{"compound": "MgHgSn2P4", "space_group": "I-4", "system": "+1.6% axial strain in the [001] direction", "method": "HSE06 hybrid DFT", "calculated smallest direct gap [eV]": 1.282, "energy relative to the unstrained cell [meV/atom]": 1.115, "uniaxial stress, positive in tension [GPa]": 0.906}
{"compound": "Sr2PtAl", "space_group": "Amm2", "method": "GGA-PBEsol", "remark": "without LO-TO splitting", "highest zone-center phonon frequency [cm⁻¹]": 311}
{"compound": "MgHgZn2S4", "space_group": "R3m", "system": "+2.4% biaxial strain parallel to (0001)", "method": "r2SCAN+D4", "volume [Å³ per atom]": 22}
{"compound": "Cd6SeTe5", "space_group": "P3m1", "method": "r2SCAN0", "calculated smallest direct gap [eV]": 2.207}
{"compound": "CaAl2C2", "space_group": "P-3m1", "system": "pressurized to 2 GPa", "method": "HSE06 hybrid DFT", "calculated band gap [eV]": 1.6}
{"compound": "Cs4Li4Te3S", "space_group": "I4mm", "method": "PET-MAD-S 1.6 (machine-learned potential)", "lowest optical phonon at the zone centre (negative if imaginary) [cm⁻¹]": 36.70}
{"compound": "Ti6InBi", "space_group": "Pm-3", "method": "PET-OMAD-S (machine-learned potential)", "longitudinal speed of sound in a polycrystal [km/s]": 4.493, "transverse speed of sound in a polycrystal [km/s]": 1.997, "elastic Debye temperature [K]": 257.7}
{"compound": "W5Al", "space_group": "P4/mmm", "method": "r2SCAN meta-GGA", "lowest optical phonon at the zone centre (negative if imaginary) [cm⁻¹]": 70.20}
{"compound": "Zr4CN", "space_group": "Cmmm", "system": "-2% biaxial strain in the (010) plane", "method": "HSEsol", "volume [Å³ per atom]": 16}
{"compound": "RbIrTe2", "space_group": "P6_3/mmc", "method": "r2SCAN meta-GGA", "remark": "without LO-TO splitting", "highest zone-center phonon frequency [cm⁻¹]": 175}
{"compound": "InSc2Al2N5", "space_group": "Imm2", "method": "GGA-PBEsol", "remark": "doubtful", "hole mass (harmonic mean over directions) [m_e]": 1.106}
{"compound": "Sr2Pd3Ge", "space_group": "R-3m", "method": "SevenNet-l3i5 (machine-learned potential)", "lowest optical phonon at the zone centre (negative if imaginary) [cm⁻¹]": 58.94}
{"compound": "ZnAg2TiS4", "space_group": "I-4", "method": "OFR2", "hole mass (harmonic mean over directions) [m_e]": 1.042}
{"compound": "Ag2ZnGeTe4", "space_group": "I-42m", "method": "HSE12s", "volume [Å³ per atom]": 31}
{"compound": "NaAlHf2O6", "space_group": "R3", "method": "GGA-PBEsol", "shear modulus (Hill average) [GPa]": 85.93, "Young's modulus (Hill average) [GPa]": 218.2, "elastic constant C11 [GPa]": 291.0, "elastic constant C12 [GPa]": 122.5, "elastic constant C13 [GPa]": 88.48, "elastic constant C33 [GPa]": 250.9}
{"compound": "BaMgO2", "space_group": "P3_121", "method": "MACE-MPA-0+D3(BJ) (machine-learned potential)", "volume [Å³ per atom]": 17}
{"compound": "CsSnFBr2", "space_group": "P2_1/m", "system": "pressurized to 3 GPa", "method": "HSE06 hybrid DFT", "remark": "without LO-TO splitting", "highest zone-center phonon frequency [cm⁻¹]": 449}
{"compound": "Sn2PtSe6", "space_group": "P-31m", "system": "+1.5% biaxial strain parallel to (0001)", "method": "r2SCAN+rVV10", "energy relative to the unstrained cell [meV/atom]": 4.777, "mean in-plane stress, positive in tension [GPa]": 1.998}
{"compound": "Rb3As", "space_group": "Fm-3m", "method": "AM05", "formation energy [eV per atom]": -0.3}
{"compound": "Y2AsO2", "space_group": "I4/mmm", "method": "HSE06 hybrid DFT", "density of states within about 0.4 eV of the Fermi level [states/eV per atom]": 0.133, "highest zone-centre vibration of the computed cell [cm⁻¹]": 645.7}
{"compound": "Ti3Zn2Si", "space_group": "P4/mmm", "system": "same cell size and shape as Ti3Zn2Ga", "method": "GGA-PBEsol", "density of states within about 0.2 eV of the Fermi level [states/eV per atom]": 0.973, "Drude plasma energy (mean over directions) [eV]": 4.212, "Drude plasma energy (in the basal plane) [eV]": 4.803, "Drude plasma energy (along c) [eV]": 2.665, "resistivity times mean free path, ρλ (mean over directions) [10⁻¹⁶ Ω m²]": 9.812, "resistivity times mean free path, ρλ (in the basal plane) [10⁻¹⁶ Ω m²]": 7.296}
{"compound": "TaNbAs2P2", "space_group": "P1", "method": "r2SCAN+rVV10+SOC", "calculated band gap [eV]": 0.0}
{"compound": "D022 VPd3", "space_group": "I4/mmm", "method": "SevenNet-l3i5 (machine-learned potential)", "remark": "without LO-TO splitting", "highest zone-center phonon frequency [cm⁻¹]": 228}
{"compound": "Ti2Ni2GeSi", "space_group": "R3m", "method": "PET-OMat-S (machine-learned potential)", "bulk modulus [GPa]": 150}
{"compound": "Al2TeS", "space_group": "C2/m", "method": "r2SCAN+D3(BJ)", "volume [Å³ per atom]": 27}
{"compound": "Ti3Ni", "space_group": "Pm-3n", "method": "GGA-PBEsol", "calculated band gap [eV]": 0.0}
{"compound": "BaRuIrAs2", "space_group": "I-4m2", "method": "r2SCAN meta-GGA", "formation energy [eV per atom]": -0.8}
{"compound": "hexagonal ZrO", "space_group": "P-62m", "observed": "ZrO (Fm-3m): volume = 12.33 Å³/atom (diffraction)", "method": "OFR2", "volume [Å³ per atom]": 13}
{"compound": "Hf3Si5C8", "space_group": "P3m1", "method": "GGA-PBEsol", "remark": "without LO-TO splitting", "highest zone-center phonon frequency [cm⁻¹]": 883}
{"compound": "CsLiTe", "space_group": "P4/nmm", "method": "GGA-PBEsol", "remark": "doubtful", "mean electron effective mass [electron masses]": 0.69}
{"compound": "Mo3Pb", "space_group": "Pm-3n", "method": "GGA-PBEsol", "Poisson's ratio (Hill average)": 0.320, "longitudinal speed of sound in a polycrystal [km/s]": 5.306, "transverse speed of sound in a polycrystal [km/s]": 2.731, "elastic Debye temperature [K]": 355.5}
{"compound": "ScTiNi4Al2", "space_group": "P4/mmm", "method": "GGA-PBEsol", "bulk modulus [GPa]": 160}